First-principles data

We ran r2SCAN on RuInO4 (space group P2/c, No. 13) (remark: not the ground state) and found that its volume is 11.7 Å3/atom.
When Cs2KRbTe6 (space group Cm, No. 8) is calculated with PET-OMAD-S (machine-learned potential), the volume is 40.3 Å3/atom.
When Ti4Pt5Zn (space group P4/mmm, No. 123) is calculated with SevenNet-l3i5 (machine-learned potential), the volume is 15.5 Å3/atom.
We ran PET-MAD-S 1.6 (machine-learned potential) on Na4LiI5 (space group Immm, No. 71) and found that its volume is 31.9 Å3/atom.
We ran MACE-MPA-0 (machine-learned potential) on SrZnO2 (space group Pnma, No. 62) and found that its volume is 14.3 Å3/atom. In the lab, it shows a volume of 13.90 Å³/atom (diffraction).
We ran rev-vdW-DF2 on Sn2PtS6 (space group C2/m, No. 12) and found that its volume is 21.5 Å3/atom.
When Zr3AlO (space group Cmcm, No. 63) is calculated with PET-OMat-S (machine-learned potential), the volume is 17.3 Å3/atom.
When Ba5SrLu4O10Te2 (space group I4mm) is calculated with r2SCAN, the volume is 20.1 Å3/atom.
When ScMnRh2 (space group Fm-3m, No. 225) is calculated with r2SCAN, the volume is 15.2 Å3/atom.
We ran r2SCAN on MgZn3S3Se (space group P3m1, No. 156) and found that its volume is 21.1 Å3/atom.
When LaCu2 (space group I41/amd, No. 141) is calculated with r2SCAN, the volume is 20.9 Å3/atom. When LaCu2 (P6/mmm) is measured, the volume is 20.76 Å³/atom (diffraction).
We ran PBEsol on Pt2AuCuPd4 (space group I4/mmm, No. 139) and found that its volume is 14.6 Å3/atom.
When W3Mo3Al2 (space group R32) is calculated with EAM (force field), the volume is 16.6 Å3/atom.
When Ni7PdCu2Ag2 (space group P1) is calculated with PBEsol, the volume is 12.0 Å3/atom.
When Co2HfSiGe (space group Cmcm) is calculated with r2SCAN, the volume is 13.6 Å3/atom.
We ran WC on Rb5Cl4I (space group I4/mmm, No. 139) and found that its volume is 38.4 Å3/atom.
When NiCr2S4 (space group C2/m, No. 12) is calculated with r2SCAN (remark: doubtful), the volume is 16.6 Å3/atom.
When GaAlBP3 (space group P1, No. 1) is calculated with PBEsol, the volume is 17.0 Å3/atom.
We ran PET-OMAD-S (machine-learned potential) on Sr2Sn2Bi (space group Cmmm, No. 65) and found that its volume is 32.5 Å3/atom.
We ran r2SCAN on YRh4Ga2Al (space group R-3m, No. 166) and found that its volume is 15.0 Å3/atom.
We ran PET-MAD-S 1.6 (machine-learned potential) on MgCdZn3Te5 (space group Imm2, No. 44) and found that its volume is 30.8 Å3/atom.
When Pb2Sn8SeSTe8 (space group Cmmm, No. 65) is calculated with rev-vdW-DF2, the volume is 32.9 Å3/atom.
We ran Stillinger-Weber (force field) on Cd2HgSe2Te (space group Imm2, No. 44) and found that its volume is 29.7 Å3/atom.
We ran MACE-MPA-0+D3(BJ) (machine-learned potential) on MgAlGaTe4 (space group C2, No. 5) and found that its volume is 31.8 Å3/atom.